First-principles data

r²SCAN predicts that cubic AlPt3 (-1.6% biaxial strain in the (001) plane) has an atomic volume of 14.5 A^3/atom.
MACE-MPA-0 (machine-learned potential) gives PdNiSi2 (Pmn21) an atomic volume of 13.5 A^3/atom.
EAM (force field) predicts that Cu5Mo2Ti3 (P3m1) (at 10 GPa) has an atomic volume of 13.9 A^3/atom.
SevenNet-l3i5+D3(BJ) (machine-learned potential) predicts that LiYH2F2 (R3m) has an atomic volume of 13.6 A^3/atom.
PBE+D3 gives cesium silver antimony iodide (P4/mmm) (-1.5% uniaxial strain along [110]) an atomic volume of 44.5 A^3/atom.
GGA-PBE gives 3C-silicon carbide (F-43m) (-1.5% uniaxial strain along [001]) an atomic volume of 10.4 A^3/atom. In experiments on unstrained SiC (F-43m), the volume is 10.35 Å³/atom (diffraction).
GGA-PBEsol gives SnAuAg (I4/mmm) (+3% uniaxial strain along [110]) an atomic volume of 19.9 A^3/atom.
rev-vdW-DF2 gives ZrSSe (P3m1) an atomic volume of 23.8 A^3/atom.
PW91 predicts that B2 NaCl (Pm-3m) has an atomic volume of 21.1 A^3/atom. As measured, NaCl (Fm-3m) has a volume of 21.99 Å³/atom (293 K, diffraction).
MACE-MPA-0 (machine-learned potential) predicts that Cu2TaYSi4 (P4mm) (+2.4% biaxial strain in the (110) plane) has an atomic volume of 16.4 A^3/atom.
RPBE predicts that Ti2MnCdO6 (R3) has an atomic volume of 11.9 A^3/atom.
GGA-PBEsol predicts that lanthanum niobate (P-4m2) (at 12 GPa) has an atomic volume of 11.6 A^3/atom. In the lab, LaNbO4 (C2/c) at ambient pressure shows a volume of 13.85 Å³/atom (diffraction).